Computed values

Within SG4, hexagonal RuB (P-6m2, #187) (under biaxial strain of -1% in the (10-10) plane) (remark: without LO-TO splitting) is found to have an ω_max(Γ) of 590 cm^-1. rhombohedral FeNi5Te6 (R-3, #148) was studied in SevenNet-0 (machine-learned potential), where its volume equals 18 Å³/atom. Within hybrid DFT (HSE06), hexagonal VCoGe (P6_3/mmc, #194) is found to have a volume of 12 Å³/atom. Within BEEF-vdW, tetragonal SrCaSb (I4/mmm, #139) (remark: without LO-TO splitting) is found to have an ω_max(Γ) of 206 cm^-1. cubic LiMgPtBi (F-43m, #216) was studied in DFT (PBEsol), where its elastic stiffness coefficient c44 equals 38.57 GPa, its Poisson's ratio (Hill) equals 0.370, its polycrystalline longitudinal sound velocity equals 3.379 km s⁻¹, its aggregate shear-wave velocity V_S equals 1.535 km s⁻¹ and its θ_D from the mean sound velocity equals 196.0 K. Within hybrid DFT (HSE06), orthorhombic Ca2Zn2Al (Immm, #71) is found to have an E_form of -0.3 eV per atom. SnGe5Se5Te (P3m1) was studied in hybrid DFT (HSE06), where its electron effective mass m* equals 0.23 mₑ. Within DFT (r2SCAN), CrAu5 (Cmmm) is found to have an a-axis length of 4.154 Å, a lattice parameter b of 12.30 Å, a c lattice constant of 4.037 Å, a calculated density of 16.69 g/cm3, a mean nearest-neighbor separation of 2.850 Å and a shortest center-to-vertex distance in the Cr coordination polyhedron of 2.852 Å. Within r2SCAN+rVV10, NbGa3 (I4/mmm) is found to have a volume of 16 Å³/atom. In experiments on it, the volume is 15.65 Å³/atom (293 K, diffraction). Within WC, hexagonal Y3AgZn3Si2 (P-62m, #189) is found to have a density of states within about 0.2 eV of the Fermi energy of 0.278 states/eV per atom. Within revPBE0, tetragonal MgCd2S3 (I-4m2, #119) is found to have a computed minimum vertical band gap of 3.550 eV. Within hybrid DFT (HSE06), orthorhombic PtRh3 (Pmm2, #25) is found to have a density of states within about 0.2 eV of the Fermi energy of 1.367 states/eV per atom and a Fermi-surface average of v_F of 3.778 10⁵ m/s.